Relaxed structures from a DFT study of interstitial Ar in MgF2 (P42/mnm)

They can include metastable forms and reference structures, such as a clean host or a free molecule. Learned potentials proposed many of the starting structures, and made any amorphous part.

A periodic cell (ArF52Mg26), relaxed in r2SCAN with forces of up to 0.10 eV/Å left:
79
Lattice="9.2388 0 -3.0447 0 4.6194 -9.1341 4.6194 9.2388 0" pbc="T T T"
F 8.278 10.021 -10.751
Mg 6.951 6.974 -10.665
F 10.185 12.963 -10.677
F 8.298 5.519 -10.624
F 10.221 8.479 -10.556
Mg 11.54 11.512 -10.646
Ar 2.325 4.624 -9.299
F 10.669 5.986 -9.2
Mg 4.836 4.615 -9.114
Mg 9.23 4.598 -9.13
F 6.112 6.046 -9.118
F 0.992 6.572 -9.123
F 3.228 7.858 -9.131
F 7.855 7.873 -9.139
Mg 4.629 9.242 -9.133
Mg 9.198 9.334 -9.111
F 6.028 10.627 -9.125
F 10.66 10.654 -9.092
F 8.263 11.902 -9.097
F 12.414 12.478 -9.118
F 5.592 3.741 -7.55
F 8.353 5.556 -7.633
F 3.87 5.681 -7.566
Mg 11.527 6.933 -7.638
Mg 2.294 7.049 -7.592
Mg 6.974 6.971 -7.591
F 5.552 8.344 -7.607
F 10.144 8.33 -7.634
F 3.723 10.144 -7.605
F 12.985 10.165 -7.61
Mg 6.949 11.448 -7.579
Mg 11.576 11.543 -7.591
F 5.384 12.805 -7.574
F 8.264 10.012 -7.495
F 7.858 3.235 -6.084
F 3.2 3.259 -6.135
Mg 4.642 4.662 -6.069
Mg 9.219 4.668 -6.11
F 6.078 6.026 -6.067
F 10.619 6.048 -6.128
F 3.23 7.866 -6.063
Mg 4.635 9.233 -6.083
Mg 9.284 9.198 -6.065
F 10.648 10.631 -6.095
F 7.882 7.815 -6.044
F 6.03 10.615 -6.046
F 10.224 3.843 -4.669
Mg 2.319 2.312 -4.566
Mg 6.931 2.329 -4.589
F 0.899 3.698 -4.566
F 5.515 3.701 -4.572
F 3.711 5.553 -4.567
Mg 11.534 6.902 -4.585
F 5.546 8.318 -4.569
F 12.924 10.136 -4.627
F 8.359 10.167 -4.568
F 8.35 5.539 -4.545
Mg 6.963 6.934 -4.54
F 10.145 8.307 -4.542
F 6.11 1.379 -3.073
F 7.839 3.219 -3.08
F 3.213 3.268 -3.095
Mg 9.295 4.543 -3.061
Mg 4.621 4.632 -3.057
F 6.036 5.985 -3.08
F 3.156 7.854 -3.079
Mg 4.606 9.199 -3.068
Mg 9.278 9.274 -3.052
Mg 13.662 9.26 -3.055
F 1.446 1.36 -2.985
F 10.643 5.999 -3.042
F 12.381 7.827 -3.044
F 7.819 7.89 -2.965
F 3.957 1.147 -1.602
Mg 2.319 2.432 -1.551
F 5.308 8.11 -1.6
F 5.533 3.726 -1.53
F 3.707 5.52 -1.526
Mg 6.946 6.806 -1.539

A periodic cell (ArF52Mg26, charge +1, atomic moments summing to 1 μB), relaxed in r2SCAN:
79
Lattice="9.2388 0 -3.0447 0 4.6194 -9.1341 4.6194 9.2388 0" pbc="T T T"
Mg 9.34 4.902 -12.139
F 12.108 13.154 -11.642
Mg 6.923 6.964 -10.651
F 10.162 8.349 -10.656
F 8.371 10.156 -10.685
F 8.459 5.738 -10.569
F 10.009 12.874 -10.615
Mg 11.424 11.496 -10.535
F 6.005 6.021 -9.166
F 10.675 5.985 -9.182
F 1.45 6.178 -9.16
F 6.138 10.503 -9.163
Mg 4.585 4.647 -9.123
Mg 9.247 4.597 -9.132
F 3.273 7.805 -9.142
F 7.777 7.876 -9.114
Mg 4.693 9.08 -9.103
Mg 9.206 9.211 -9.126
F 10.602 10.589 -9.065
F 12.444 12.418 -9.117
F 7.83 12.461 -9.107
F 8.261 5.455 -7.651
F 5.496 12.96 -7.686
F 5.52 3.7 -7.628
F 3.711 5.543 -7.611
Mg 6.927 6.884 -7.607
Mg 2.344 6.969 -7.609
F 5.53 8.277 -7.557
F 10.135 8.295 -7.625
F 3.68 10.109 -7.622
F 8.326 10.14 -7.604
F 12.923 10.119 -7.601
Mg 6.948 11.54 -7.615
Mg 11.519 11.518 -7.581
F 10.494 5.944 -6.336
F 3.2 3.217 -6.107
F 7.817 3.154 -6.071
Mg 9.16 4.53 -6.144
Mg 4.612 4.601 -6.115
F 6.024 5.981 -6.082
F 7.844 7.796 -6.098
F 3.226 7.855 -6.099
Mg 4.614 9.238 -6.074
Mg 9.213 9.213 -6.111
F 5.993 10.636 -6.136
F 10.621 10.591 -6.072
Mg 11.198 6.707 -4.802
Mg 2.291 2.274 -4.608
Mg 6.9 2.265 -4.567
F 0.879 3.651 -4.604
F 5.556 3.692 -4.613
F 10.191 3.771 -4.604
F 3.724 5.52 -4.598
F 8.364 5.529 -4.58
Mg 2.322 6.916 -4.645
Mg 6.91 6.908 -4.577
F 5.521 8.318 -4.56
F 10.133 8.29 -4.575
F 8.308 10.111 -4.595
F 12.936 10.107 -4.557
F 1.358 1.451 -3.071
F 3.285 3.131 -3.146
F 7.847 3.197 -3.074
Mg 4.644 4.562 -3.131
Mg 9.242 4.59 -3.053
F 7.867 7.81 -3.101
Mg 4.623 9.237 -3.055
Mg 9.207 9.245 -3.054
F 6.011 1.388 -3.021
F 5.969 6.055 -2.988
F 10.666 6.064 -3.05
F 3.162 7.757 -3.033
F 3.416 5.184 -1.726
Mg 2.356 2.355 -1.589
F 5.531 3.718 -1.568
F 3.697 0.913 -1.537
Mg 7.03 6.969 -1.546
F 5.752 8.555 -1.548
Ar 4.028 7.096 -0.559

A periodic cell (ArF52Mg26), relaxed in r2SCAN with forces of up to 0.18 eV/Å left:
79
Lattice="9.2388 0 -3.0447 0 4.6194 -9.1341 4.6194 9.2388 0" pbc="T T T"
Mg 9.2 4.673 -12.152
F 8.313 10.137 -10.701
F 10.161 12.952 -10.66
F 8.268 5.409 -10.565
Mg 6.962 6.878 -10.625
F 10.24 8.378 -10.588
Mg 11.586 11.576 -10.647
F 6.014 10.622 -9.155
Mg 4.622 4.603 -9.143
Mg 9.274 4.59 -9.119
F 1.391 6.04 -9.095
F 6.003 6.02 -9.125
F 10.656 6.01 -9.143
F 3.218 7.822 -9.145
F 7.837 7.844 -9.133
Mg 4.619 9.218 -9.14
Mg 9.233 9.261 -9.133
F 10.635 10.662 -9.14
F 7.853 12.443 -9.132
F 12.483 12.438 -9.108
F 5.536 3.697 -7.619
F 3.726 5.533 -7.632
F 8.345 5.531 -7.613
Mg 2.333 6.925 -7.604
Mg 6.923 6.913 -7.617
F 5.515 8.311 -7.625
F 10.142 8.315 -7.627
F 12.955 10.142 -7.608
F 3.725 10.156 -7.62
F 8.333 10.175 -7.627
Mg 6.894 11.538 -7.639
Mg 11.569 11.546 -7.612
F 5.504 12.935 -7.637
F 3.086 3.263 -6.16
F 10.781 5.962 -6.167
F 7.798 7.915 -6.159
F 10.67 10.567 -6.155
Mg 4.565 4.562 -6.128
Mg 9.302 4.656 -6.111
F 6.044 5.994 -6.058
F 3.252 7.839 -6.098
Mg 9.234 9.245 -6.117
Mg 4.613 9.263 -6.107
F 6.017 10.63 -6.107
F 7.819 3.238 -6.044
F 5.117 3.319 -4.698
F 8.741 5.916 -4.705
Mg 6.887 2.16 -4.597
Mg 2.324 2.302 -4.584
F 0.904 3.681 -4.561
F 10.142 3.71 -4.578
F 3.731 5.527 -4.62
Mg 11.524 6.931 -4.576
Mg 2.34 6.952 -4.596
Mg 6.967 7.072 -4.602
F 5.555 8.396 -4.619
F 10.154 8.353 -4.584
F 8.317 10.123 -4.574
F 12.918 10.084 -4.613
Ar 6.931 4.627 -3.802
F 1.396 1.384 -3.058
F 3.219 7.843 -3.054
F 12.455 7.856 -3.064
F 6.027 1.39 -3.018
F 3.129 3.227 -3.01
Mg 9.395 4.592 -3.008
Mg 4.447 4.651 -3.027
F 10.701 6.023 -2.996
F 7.833 7.846 -3.028
Mg 4.644 9.196 -3.046
Mg 9.241 9.238 -3.043
F 8.208 2.83 -2.898
F 5.648 6.415 -2.916
F 5.531 3.717 -1.575
F 3.704 0.904 -1.525
Mg 2.275 2.27 -1.515
F 3.631 5.487 -1.462
Mg 6.886 6.993 -1.501
F 5.589 8.47 -1.441

A periodic cell (ArF52Mg26, charge +2, net moment 2 μB), relaxed in HSE06 with forces of up to 0.10 eV/Å left:
79
Lattice="9.2388 0 -3.0447 0 4.6194 -9.1341 4.6194 9.2388 0" pbc="T T T"
F 8.419 5.664 -10.698
Mg 7.015 7.027 -10.743
F 9.998 8.387 -10.717
Mg 11.72 11.577 -10.731
F 10.081 12.782 -10.666
F 8.45 10.43 -10.478
Ar 4.43 5.652 -9.152
F 6.525 5.808 -9.153
F 1.419 6.041 -9.155
Mg 9.221 4.672 -9.134
F 10.556 6.111 -9.116
F 3.071 7.921 -9.145
F 7.756 7.939 -9.131
Mg 9.264 9.113 -9.113
Mg 4.575 9.211 -9.149
F 6.004 10.556 -9.141
F 10.705 10.632 -9.147
Mg 9.277 11.914 -9.142
F 7.539 12.54 -9.132
F 12.419 12.52 -9.141
F 8.47 10.403 -7.79
F 5.443 8.185 -7.662
F 12.991 10.168 -7.656
F 5.457 3.54 -7.616
F 8.394 5.634 -7.596
Mg 2.132 7.05 -7.607
F 10.088 8.325 -7.577
F 3.787 10.167 -7.611
Mg 6.736 11.545 -7.582
Mg 11.712 11.581 -7.55
F 5.399 12.936 -7.604
Mg 7.012 7.006 -7.534
F 3.413 5.546 -7.248
F 3.162 3.193 -6.121
F 7.811 3.319 -6.056
Mg 9.243 4.684 -6.103
F 6.034 5.972 -6.148
F 10.69 6 -6.102
F 3.091 7.934 -6.116
F 7.778 7.991 -6.076
Mg 4.617 9.174 -6.1
Mg 9.27 9.312 -6.077
F 6.051 10.532 -6.091
F 10.714 10.638 -6.106
Mg 4.647 4.525 -6.041
F 8.349 0.999 -4.573
Mg 2.291 2.309 -4.576
Mg 6.924 2.329 -4.552
F 0.851 3.702 -4.596
F 3.739 5.54 -4.58
F 8.345 5.668 -4.607
Mg 2.326 6.927 -4.568
Mg 6.881 6.945 -4.577
Mg 11.571 6.941 -4.608
F 5.46 8.27 -4.565
F 10.144 8.304 -4.612
F 8.378 10.194 -4.566
F 5.467 3.629 -4.532
F 10.028 3.801 -4.542
Mg 9.236 0.055 -3.075
F 1.321 1.444 -3.082
F 7.771 3.399 -3.068
Mg 9.184 4.802 -3.069
F 6.045 5.921 -3.058
F 3.185 7.882 -3.074
F 12.446 7.919 -3.097
Mg 9.282 9.147 -3.109
Mg 4.573 9.261 -3.067
F 6.056 1.351 -2.988
F 3.105 3.294 -3.045
Mg 4.573 4.592 -3.043
F 10.706 6.039 -3.042
F 7.787 7.82 -3.031
F 3.403 0.922 -1.902
Mg 2.108 2.451 -1.568
Mg 6.731 6.936 -1.563
F 5.428 8.337 -1.561
F 5.439 3.582 -1.492
F 3.754 5.563 -1.526

A periodic cell (ArF52Mg26, charge +1, net moment 1 μB), relaxed in HSE06 with forces of up to 0.21 eV/Å left:
79
Lattice="9.2388 0 -3.0447 0 4.6194 -9.1341 4.6194 9.2388 0" pbc="T T T"
F 8.323 10.116 -10.667
F 8.368 5.544 -10.637
Mg 6.977 6.972 -10.646
F 10.197 8.415 -10.61
Mg 11.598 11.579 -10.616
F 10.211 12.986 -10.635
Mg 4.684 4.652 -9.166
F 6.068 10.62 -9.152
Mg 9.264 4.633 -9.112
F 1.425 6.039 -9.088
F 6.086 6.064 -9.14
F 10.663 6.071 -9.133
F 3.217 7.931 -9.13
F 7.88 7.885 -9.127
Mg 4.664 9.245 -9.058
Mg 9.26 9.298 -9.107
F 10.65 10.701 -9.088
F 7.896 12.471 -9.121
F 12.471 12.488 -9.065
Mg 4.702 13.814 -9.081
F 3.791 5.776 -7.805
Mg 6.899 11.535 -7.661
F 8.368 5.531 -7.569
Mg 2.302 7.036 -7.609
Mg 6.998 6.969 -7.616
Mg 11.538 6.993 -7.596
F 5.596 8.377 -7.572
F 10.18 8.399 -7.58
F 12.998 10.136 -7.557
F 3.76 10.185 -7.55
F 8.356 10.215 -7.579
Mg 11.58 11.573 -7.576
F 5.406 12.834 -7.609
F 5.538 3.818 -7.539
F 2.809 3.881 -6.511
Mg 4.492 4.941 -6.276
Mg 9.311 4.627 -6.072
F 10.704 6.038 -6.056
F 6.023 6.132 -6.086
F 3.282 7.843 -6.058
F 7.92 7.846 -6.095
Mg 4.671 9.286 -6.055
Mg 9.244 9.297 -6.06
F 6.116 10.703 -6.051
F 7.97 3.135 -6.042
F 10.719 10.652 -6.018
F 3.96 2.858 -5.548
Mg 7.248 2.005 -4.55
F 3.73 5.543 -4.564
F 8.349 5.527 -4.554
Mg 7.023 7.007 -4.555
F 5.64 8.38 -4.59
F 10.198 8.402 -4.571
F 13.122 9.951 -4.569
Mg 2.325 2.276 -4.46
F 0.98 3.725 -4.543
F 10.206 3.74 -4.545
Ar 6.001 4.021 -4.463
Mg 11.529 7.011 -4.508
F 8.275 10.026 -4.464
F 6.085 1.437 -3.078
F 1.433 1.406 -2.97
F 8.016 3.105 -3.047
F 3.247 3.295 -2.985
Mg 9.309 4.641 -3.025
F 10.625 6.092 -2.997
F 5.938 6.157 -3.018
F 3.308 7.78 -3.027
F 7.934 7.804 -3.011
F 12.445 7.9 -3.009
Mg 4.755 9.141 -3.049
Mg 9.3 9.235 -3.01
Mg 4.396 4.878 -2.829
F 5.531 3.797 -1.554
F 3.771 0.948 -1.531
Mg 2.351 2.317 -1.465
Mg 7.003 6.93 -1.51
F 5.649 8.313 -1.471
F 3.662 5.636 -1.305

A periodic cell (ArF52Mg26), relaxed in HSE06:
79
Lattice="9.2388 0 -3.0447 0 4.6194 -9.1341 4.6194 9.2388 0" pbc="T T T"
F 8.339 5.53 -10.654
Mg 6.967 6.974 -10.673
F 8.27 10.004 -10.749
Mg 11.575 11.54 -10.655
F 10.224 12.983 -10.721
F 10.186 8.401 -10.612
F 8.211 12.037 -9.258
Mg 4.804 4.587 -9.159
F 6.114 6.014 -9.174
F 10.665 6 -9.19
F 3.216 7.851 -9.164
F 6.027 10.631 -9.159
Mg 9.181 4.587 -9.12
F 7.846 7.852 -9.128
Mg 4.621 9.242 -9.14
Mg 9.212 9.286 -9.139
F 10.644 10.635 -9.13
F 12.318 12.515 -9.067
Ar 2.321 4.614 -8.396
F 5.505 3.711 -7.564
F 8.343 5.56 -7.628
Mg 6.923 6.939 -7.6
Mg 11.531 6.933 -7.618
Mg 2.35 7.08 -7.588
F 10.145 8.334 -7.622
F 5.545 8.356 -7.608
F 3.711 10.124 -7.603
F 8.299 10.068 -7.56
F 12.963 10.164 -7.6
Mg 6.9 11.4 -7.585
Mg 11.524 11.524 -7.59
F 4.106 5.906 -7.489
F 5.135 12.587 -7.493
F 3.191 3.244 -6.131
F 7.821 3.229 -6.086
Mg 4.669 4.674 -6.058
Mg 9.203 4.653 -6.111
F 10.611 6.048 -6.125
F 7.848 7.839 -6.075
Mg 4.627 9.237 -6.067
Mg 9.249 9.209 -6.077
F 10.61 10.638 -6.089
F 6.152 5.974 -6.028
F 3.191 7.911 -6.03
F 6.06 10.569 -6.028
F 10.215 3.83 -4.671
Mg 2.318 2.324 -4.567
Mg 6.903 2.312 -4.581
F 0.895 3.708 -4.573
F 5.511 3.707 -4.555
F 3.701 5.535 -4.564
Mg 11.51 6.898 -4.582
F 5.531 8.305 -4.56
F 10.132 8.318 -4.562
F 12.863 10.101 -4.638
F 8.346 10.166 -4.561
F 8.358 5.541 -4.546
Mg 6.97 6.938 -4.547
F 3.241 3.214 -3.062
F 7.852 3.194 -3.095
Mg 9.284 4.559 -3.078
F 6.005 6.036 -3.054
F 12.394 7.832 -3.099
Mg 4.628 9.214 -3.051
Mg 13.7 9.26 -3.085
F 1.41 1.391 -3.048
F 6.024 1.416 -3.038
Mg 4.618 4.632 -3.042
F 10.645 6 -3.03
F 3.222 7.815 -3.044
F 7.844 7.857 -3.028
Mg 9.242 9.26 -3.046
Mg 2.282 2.361 -1.559
Mg 6.977 6.862 -1.551
F 3.716 0.904 -1.475
F 5.537 3.722 -1.525
F 3.699 5.52 -1.525
F 5.546 8.34 -1.483
F 1.044 1.8 -0.138

A periodic cell (ArF52Mg26, charge +2), relaxed in HSE06:
79
Lattice="9.2388 0 -3.0447 0 4.6194 -9.1341 4.6194 9.2388 0" pbc="T T T"
Mg 7.078 7.072 -10.759
F 8.306 5.604 -10.654
F 10.054 8.333 -10.737
Mg 11.726 11.553 -10.737
F 10.061 12.698 -10.707
F 8.452 10.38 -10.479
Ar 4.703 5.699 -9.693
F 3.138 7.848 -9.186
Mg 4.58 9.21 -9.15
F 10.714 10.606 -9.155
F 12.405 12.523 -9.153
Mg 9.219 4.675 -9.118
F 1.344 6.064 -9.142
F 10.544 6.103 -9.122
F 7.773 7.885 -9.115
Mg 9.313 9.05 -9.133
F 5.996 10.57 -9.124
Mg 9.261 11.859 -9.13
F 7.549 12.537 -9.143
F 6.247 5.844 -8.906
F 8.475 10.38 -7.805
F 5.462 3.529 -7.659
F 8.332 5.637 -7.608
Mg 2.263 6.939 -7.598
F 5.463 8.239 -7.643
F 10.083 8.312 -7.558
F 3.784 10.154 -7.614
F 12.993 10.193 -7.641
Mg 6.735 11.57 -7.573
Mg 11.708 11.601 -7.554
F 5.386 12.951 -7.604
Mg 6.999 7.06 -7.455
F 3.631 5.638 -7.411
F 3.15 3.201 -6.121
F 7.803 3.335 -6.056
Mg 4.583 4.619 -6.133
Mg 9.206 4.721 -6.104
F 6.069 6.004 -6.077
F 10.674 6.005 -6.111
F 3.089 7.955 -6.089
Mg 4.611 9.188 -6.082
Mg 9.267 9.336 -6.092
F 6.05 10.553 -6.077
F 10.705 10.647 -6.117
F 7.79 8.023 -6.021
F 8.313 1.007 -4.566
Mg 2.291 2.321 -4.561
Mg 6.89 2.356 -4.573
F 0.845 3.712 -4.572
F 5.441 3.658 -4.588
F 10.017 3.836 -4.563
F 3.711 5.534 -4.569
F 8.358 5.7 -4.571
Mg 2.321 6.92 -4.579
Mg 11.584 6.921 -4.623
F 10.162 8.298 -4.647
Mg 6.869 6.951 -4.537
F 5.464 8.295 -4.544
F 8.386 10.191 -4.532
Mg 9.288 9.086 -3.163
Mg 9.197 0.063 -3.06
F 1.337 1.431 -3.051
F 7.786 3.402 -3.101
Mg 4.572 4.585 -3.072
Mg 9.211 4.791 -3.056
F 10.728 6.014 -3.056
F 3.191 7.874 -3.078
F 12.432 7.91 -3.104
Mg 4.558 9.272 -3.053
F 6.024 1.361 -2.974
F 3.148 3.221 -2.994
F 6.037 5.928 -3.038
F 7.768 7.849 -2.998
F 3.344 0.839 -1.65
Mg 2.041 2.468 -1.538
F 5.502 3.61 -1.496
F 3.755 5.539 -1.536
Mg 6.713 6.933 -1.539
F 5.414 8.348 -1.542

A periodic cell (ArF52Mg26, charge +2, net moment 2 μB), relaxed in DD-RSH-CAM with forces of up to 0.10 eV/Å left:
79
Lattice="9.2388 0 -3.0447 0 4.6194 -9.1341 4.6194 9.2388 0" pbc="T T T"
Mg 7.045 7.04 -10.79
F 8.384 5.625 -10.697
F 10.025 8.372 -10.715
Mg 11.735 11.548 -10.737
F 10.086 12.725 -10.698
F 8.451 10.377 -10.478
Ar 4.447 5.719 -9.396
F 1.391 6.083 -9.173
F 10.695 10.669 -9.159
F 7.546 12.468 -9.157
F 12.459 12.495 -9.154
Mg 9.278 4.669 -9.132
F 6.609 5.602 -9.124
F 10.465 6.193 -9.079
F 7.749 7.843 -9.125
F 3.058 7.949 -9.144
Mg 9.261 9.07 -9.124
Mg 4.577 9.205 -9.142
F 5.97 10.58 -9.131
Mg 9.28 11.919 -9.135
F 8.47 10.383 -7.823
F 5.462 3.521 -7.634
F 0.816 3.738 -7.611
F 8.329 5.612 -7.619
Mg 2.211 6.982 -7.562
F 5.479 8.234 -7.646
F 10.084 8.364 -7.571
F 3.785 10.146 -7.609
F 12.985 10.178 -7.629
Mg 6.742 11.558 -7.581
Mg 11.707 11.592 -7.558
Mg 7.013 7.054 -7.458
F 3.435 5.624 -7.14
F 3.161 3.145 -6.102
F 7.829 3.306 -6.073
Mg 4.554 4.604 -6.074
Mg 9.204 4.728 -6.112
F 6.053 6.029 -6.109
F 10.654 6.04 -6.107
F 3.087 7.973 -6.064
Mg 4.605 9.197 -6.079
Mg 9.289 9.328 -6.084
F 6.027 10.579 -6.083
F 10.71 10.661 -6.104
F 7.818 7.988 -6.04
F 10.204 8.311 -4.652
F 8.323 0.987 -4.568
Mg 2.294 2.314 -4.564
Mg 6.91 2.362 -4.585
F 0.881 3.749 -4.575
F 5.46 3.676 -4.567
F 10.006 3.875 -4.567
F 8.319 5.66 -4.584
Mg 2.323 6.926 -4.573
Mg 11.599 6.917 -4.624
F 3.7 5.512 -4.503
Mg 6.87 6.947 -4.547
F 5.489 8.325 -4.548
F 8.391 10.142 -4.536
Mg 9.363 9.059 -3.159
Mg 9.235 0.062 -3.076
F 1.319 1.476 -3.054
F 7.791 3.377 -3.096
Mg 9.204 4.806 -3.057
F 10.71 6.054 -3.06
F 3.209 7.856 -3.074
F 12.472 7.885 -3.096
Mg 4.556 9.269 -3.058
F 6.036 1.365 -2.986
F 3.145 3.214 -2.989
Mg 4.582 4.581 -3.048
F 6.021 5.955 -3.039
F 7.823 7.778 -3.027
F 3.141 0.755 -2.042
F 5.451 8.368 -1.564
Mg 2.04 2.554 -1.517
F 5.5 3.62 -1.493
F 3.748 5.52 -1.53
Mg 6.719 6.919 -1.547

A periodic cell (ArF52Mg26, charge +2), relaxed in DD-RSH-CAM with forces of up to 0.11 eV/Å left:
79
Lattice="9.2388 0 -3.0447 0 4.6194 -9.1341 4.6194 9.2388 0" pbc="T T T"
Mg 7.046 7.052 -10.801
F 8.311 5.597 -10.678
F 10.032 8.365 -10.71
Mg 11.727 11.542 -10.739
F 10.087 12.707 -10.704
F 8.444 10.369 -10.482
Ar 4.617 5.811 -9.587
F 1.346 6.1 -9.156
F 3.07 7.934 -9.155
Mg 4.574 9.216 -9.153
F 10.687 10.654 -9.161
F 7.548 12.476 -9.159
Mg 9.259 4.666 -9.141
F 10.513 6.141 -9.112
F 7.73 7.837 -9.135
Mg 9.25 9.07 -9.134
F 5.961 10.595 -9.129
Mg 9.279 11.917 -9.132
F 12.461 12.472 -9.149
F 6.636 5.48 -8.682
F 8.46 10.379 -7.824
F 5.448 3.479 -7.611
F 0.799 3.744 -7.623
F 8.367 5.646 -7.608
Mg 2.245 6.965 -7.581
F 5.481 8.264 -7.642
F 10.068 8.345 -7.582
F 3.775 10.141 -7.613
F 12.974 10.165 -7.635
Mg 6.735 11.572 -7.581
Mg 11.7 11.577 -7.561
Mg 7.006 7.105 -7.433
F 3.534 5.634 -7.28
F 3.143 3.172 -6.109
F 7.824 3.313 -6.086
Mg 4.561 4.622 -6.11
Mg 9.209 4.721 -6.101
F 10.655 6.034 -6.112
F 6.067 6.056 -6.078
F 3.1 7.947 -6.07
Mg 4.601 9.199 -6.08
Mg 9.298 9.332 -6.082
F 6.026 10.585 -6.081
F 10.718 10.648 -6.105
F 7.825 8.013 -6.019
F 10.201 8.306 -4.653
F 8.313 0.988 -4.577
Mg 2.294 2.319 -4.565
Mg 6.909 2.371 -4.594
F 5.462 3.687 -4.583
F 0.868 3.751 -4.575
F 10.011 3.872 -4.565
F 8.329 5.664 -4.577
Mg 2.313 6.922 -4.581
Mg 11.596 6.912 -4.628
F 3.693 5.512 -4.54
Mg 6.879 6.955 -4.532
F 5.494 8.334 -4.547
F 8.399 10.154 -4.525
Mg 9.363 9.065 -3.162
Mg 9.206 0.069 -3.076
F 1.302 1.478 -3.058
F 7.802 3.376 -3.107
Mg 4.579 4.591 -3.07
Mg 9.211 4.799 -3.052
F 10.717 6.041 -3.066
F 3.199 7.853 -3.083
F 12.461 7.88 -3.103
Mg 4.546 9.265 -3.062
F 6.046 1.376 -3.017
F 3.152 3.201 -2.983
F 6.014 5.972 -3.043
F 7.828 7.787 -3.019
F 3.022 0.71 -1.943
F 5.438 8.372 -1.563
Mg 2.034 2.541 -1.513
F 5.523 3.665 -1.515
F 3.742 5.518 -1.544
Mg 6.713 6.927 -1.543

A periodic cell (ArF52Mg26, charge +1, net moment 1 μB), relaxed in DD-RSH-CAM with forces of up to 0.12 eV/Å left:
79
Lattice="9.2388 0 -3.0447 0 4.6194 -9.1341 4.6194 9.2388 0" pbc="T T T"
F 8.338 10.126 -10.663
F 8.382 5.534 -10.634
Mg 6.984 6.965 -10.646
F 10.186 8.417 -10.613
Mg 11.595 11.583 -10.614
F 10.197 12.992 -10.638
Mg 4.676 4.66 -9.172
Mg 9.272 4.626 -9.112
F 1.428 6.048 -9.094
F 6.091 6.074 -9.142
F 10.676 6.074 -9.13
F 3.208 7.926 -9.126
F 7.875 7.882 -9.129
Mg 4.655 9.255 -9.058
Mg 9.259 9.302 -9.106
F 6.067 10.633 -9.143
F 10.662 10.703 -9.084
F 7.884 12.469 -9.134
F 12.469 12.479 -9.065
Mg 4.704 13.807 -9.084
F 3.782 5.77 -7.806
Mg 6.901 11.548 -7.665
F 8.38 5.529 -7.571
Mg 2.294 7.036 -7.612
Mg 6.999 6.975 -7.62
Mg 11.534 6.996 -7.595
F 5.583 8.387 -7.577
F 10.169 8.399 -7.581
F 13.013 10.129 -7.56
F 8.361 10.21 -7.572
Mg 11.583 11.574 -7.574
F 5.415 12.856 -7.615
F 5.521 3.838 -7.547
F 3.765 10.182 -7.546
F 2.865 3.85 -6.524
Mg 4.49 4.962 -6.286
Mg 9.311 4.627 -6.071
F 10.707 6.045 -6.056
F 6.02 6.147 -6.1
F 3.269 7.84 -6.06
F 7.902 7.848 -6.091
Mg 4.671 9.283 -6.056
Mg 9.247 9.286 -6.058
F 6.129 10.716 -6.05
F 7.972 3.12 -6.044
F 10.735 10.646 -6.015
F 3.95 2.869 -5.513
F 3.744 5.548 -4.563
F 8.356 5.53 -4.556
Mg 7.011 7.005 -4.559
F 5.625 8.382 -4.581
F 10.19 8.392 -4.564
F 13.125 9.951 -4.564
Mg 7.256 2.003 -4.549
F 0.975 3.726 -4.537
F 10.197 3.747 -4.542
Ar 6.008 3.998 -4.475
Mg 11.53 7.005 -4.505
F 8.297 10.034 -4.468
Mg 2.315 2.268 -4.447
F 6.115 1.416 -3.077
F 1.443 1.404 -2.964
F 8.008 3.1 -3.043
F 3.23 3.296 -2.978
Mg 9.305 4.645 -3.025
F 10.638 6.089 -2.996
F 5.949 6.157 -3.01
F 3.291 7.783 -3.026
F 7.911 7.805 -3.019
F 12.445 7.883 -3.009
Mg 4.749 9.142 -3.042
Mg 9.291 9.234 -3.013
Mg 4.406 4.866 -2.837
F 3.773 0.944 -1.534
Mg 2.35 2.321 -1.462
F 5.515 3.805 -1.542
Mg 6.998 6.929 -1.51
F 5.638 8.306 -1.478
F 3.667 5.626 -1.327

A periodic cell (ArF52Mg26), relaxed in DD-RSH-CAM:
79
Lattice="9.2388 0 -3.0447 0 4.6194 -9.1341 4.6194 9.2388 0" pbc="T T T"
F 8.335 5.515 -10.663
Mg 6.96 6.968 -10.672
F 8.292 10.009 -10.74
Mg 11.567 11.532 -10.657
F 10.219 12.989 -10.714
F 10.18 8.403 -10.624
F 8.185 12.036 -9.283
Mg 4.81 4.599 -9.166
F 6.119 6.02 -9.169
F 10.661 6.029 -9.178
F 3.206 7.853 -9.153
Mg 9.171 4.581 -9.119
F 7.84 7.846 -9.134
Mg 4.622 9.24 -9.14
Mg 9.222 9.271 -9.14
F 6.038 10.626 -9.147
F 10.644 10.638 -9.128
F 12.32 12.49 -9.071
Ar 2.32 4.613 -8.395
F 5.509 3.73 -7.58
F 8.34 5.542 -7.624
Mg 6.931 6.943 -7.6
Mg 11.539 6.935 -7.613
Mg 2.344 7.091 -7.58
F 10.144 8.337 -7.614
F 5.538 8.358 -7.607
F 3.718 10.12 -7.603
F 8.311 10.063 -7.568
F 12.964 10.154 -7.602
Mg 6.909 11.387 -7.579
Mg 11.524 11.525 -7.592
F 4.1 5.887 -7.462
F 5.136 12.607 -7.466
F 3.196 3.214 -6.123
F 7.811 3.226 -6.089
Mg 4.681 4.678 -6.06
Mg 9.21 4.652 -6.11
F 10.625 6.052 -6.12
F 7.845 7.838 -6.075
Mg 4.627 9.236 -6.064
Mg 9.248 9.214 -6.078
F 10.62 10.647 -6.09
F 6.147 6.003 -6.03
F 3.188 7.908 -6.033
F 6.064 10.571 -6.034
F 10.186 3.829 -4.662
Mg 2.315 2.319 -4.567
Mg 6.906 2.316 -4.581
F 0.886 3.713 -4.573
F 5.514 3.721 -4.557
F 3.718 5.533 -4.563
F 8.355 5.536 -4.557
Mg 6.965 6.939 -4.551
Mg 11.517 6.902 -4.582
F 5.524 8.32 -4.554
F 10.131 8.326 -4.568
F 12.87 10.1 -4.628
F 8.351 10.154 -4.558
F 3.224 3.217 -3.062
F 7.842 3.19 -3.087
Mg 9.271 4.572 -3.079
F 6.023 6.029 -3.052
F 12.388 7.825 -3.092
Mg 13.689 9.252 -3.09
F 1.413 1.408 -3.048
F 6.031 1.418 -3.044
Mg 4.619 4.63 -3.044
F 10.652 6.005 -3.039
F 3.216 7.816 -3.044
F 7.843 7.837 -3.034
Mg 4.624 9.224 -3.049
Mg 9.244 9.251 -3.048
Mg 2.275 2.376 -1.558
Mg 6.981 6.85 -1.552
F 3.738 0.906 -1.487
F 5.53 3.728 -1.525
F 3.709 5.512 -1.525
F 5.518 8.338 -1.491
F 1.069 1.8 -0.161
